First-principles data

Calculations on Sr2Zn3Ge5 (space group P-4m2) with BEEF-vdW yield an average volume per atom of 22.6 Å3/atom.
Calculations on Ga5SeS4 (space group Immm) with PBEsol yield an average volume per atom of 17.9 Å3/atom.
With rev-vdW-DF2, we obtain for CO (space group Pnma) (at 0.5 GPa) an average volume per atom of 18.8 Å3/atom.
Calculations on PbPd6Bi (space group P4/mmm) with PBEsol yield an average volume per atom of 16.6 Å3/atom.
Calculations on RuO2 (space group C2/m) (+1% biaxial strain in the (001) plane) with PBEsol yield an average volume per atom of 11.0 Å3/atom. Experiment gives unstrained RuO2 (P42/mnm) a volume of 10.46 Å³/atom (diffraction).
Calculations on CdSnSeTe (space group I-4m2) with MACE-MPA-0 (machine-learned potential) yield an average volume per atom of 28.2 Å3/atom.
With PBEsol, we obtain for TiNi2Si3 (space group R3m) (at 4.5 GPa) an average volume per atom of 13.2 Å3/atom.
Calculations on SrCaCr2O8 (space group I-4m2) with HSE06 yield an average volume per atom of 14.7 Å3/atom.